AlGa$_{2}$As$_{3}$(100) surface [I$\bar{4}$m2], 6.1 Å thick by HSEsol -> calculated band gap 0.91 eV
CoFe$_{4}$(110) surface [I4/m], 4.5 Å thick by PBE -> calculated band gap 0.00 eV
Ni2GeSi [P21/m], (010) surface, 6.9 Å film by PBE+rVV10L -> calculated band gap 0.00 eV
ordered In$_{0.5}$Ga$_{0.5}$S$_{0.5}$Se$_{0.5}$ [P6$_{3}$mc] by r2SCAN -> calculated band gap 1.33 eV
NaH$_{2}$OCl [Cmcm] by HSE06@PBE -> calculated band gap 6.31 eV
Cu$_{6}$TeS$_{2}$Se$_{3}$ [P3m1] by PBE+D3(BJ) -> calculated band gap 0.00 eV
beta-sodium tetrathiophosphate(001) surface, 17.3 Å thick by HSE06@PBE -> calculated band gap 3.45 eV; vs expt.: bulk Na3PS4 (P-421c): band gap 4.05 eV (powder, UV-vis diffuse reflectance)
Rb2SnF6 [P-3m1] by HSE06 -> calculated band gap 7.56 eV